1. Al2Ga2GeO8 (C2/m, #12): r2SCAN meta-GGA calculated band-gap energy 3.73 eV
2. CaB5O7F3 (Cmc21, #36): HSE06 hybrid DFT calculated band-gap energy 8.78 eV
3. Hf4CoAg (P4/mmm): GGA-PBEsol calculated band-gap energy 0.00 eV
4. AlMgBO4 (Pnma, #62): GW (G0W0@r2SCAN) calculated band-gap energy 10.07 eV
5. BaS2 (C2/c, #15): G0W0 with spin-orbit coupling calculated band-gap energy 3.51 eV [experiment: BaS2 (C2/c): band gap 2.72 eV (nanostructure, diffuse reflectance)]
6. AlKTe2 (C2/c, #15): HSE06 hybrid DFT calculated band-gap energy 2.85 eV
7. Ga4HgAs4Se (Cm, #8): HSE06+D3 calculated band-gap energy 1.21 eV
8. Sr2Hf7O16 (R-3): HSE06 hybrid DFT calculated band-gap energy 6.16 eV
9. rock-salt YBi (Fm-3m): HSE06 with spin-orbit coupling calculated band-gap energy 0.00 eV [experiment: band gap 0 eV (metallic, no gap)]
10. Mo2ZrO8 (C2/m, #12): HSE06 hybrid DFT calculated band-gap energy 4.61 eV
11. ZnAlPS (R3m): HSE06 hybrid DFT calculated band-gap energy 1.49 eV
12. β-LiAsSe2: HSE06 hybrid DFT calculated band-gap energy 0.92 eV [experiment: band gap 1.11 eV (powder)]
13. Bi12Ta3MoO28 (P1): HSE06 hybrid DFT calculated band-gap energy 2.11 eV
14. CdHgPI (Pmma, #51): HSE06 hybrid DFT calculated band-gap energy 2.38 eV
15. In4Te3 (Pnnm): HSE06 hybrid DFT calculated band-gap energy 0.48 eV [experiment: band gap 0.48 eV]
16. Al2BaSb2O7 (R32, #155): r2SCAN+rVV10 calculated band-gap energy 3.68 eV
17. TiTlSbO6 (P312, #149): HSE06 hybrid DFT calculated band-gap energy 2.98 eV
18. Ag2MoO4 (P-1): DD-r2SCANH with spin-orbit coupling calculated band-gap energy 3.05 eV [experiment: Ag2MoO4 (Fd-3m): optical gap 3.38 eV (the highest of five samples, the lowest being 3.30 eV, at an unstated temperature, by diffuse reflectance, on a powder)]
19. Ge4TeSe3 (Pmn21): r2SCAN+rVV10 calculated band-gap energy 0.66 eV
20. Cu2BaTe2 (Pnma, #62): HSE06+D3 calculated band-gap energy 1.15 eV
21. Ba15CdO4F24 (Cm): PBE0 calculated band-gap energy 5.49 eV
22. K3TlSe2O6 (P-3, #147): HSE06 hybrid DFT calculated band-gap energy 4.50 eV
23. In7Ag16SbB8S32 (I-4, #82): HSE06 hybrid DFT calculated band-gap energy 1.52 eV
24. WCdMg2O6 (R3, #146): HSE06 hybrid DFT calculated band-gap energy 4.23 eV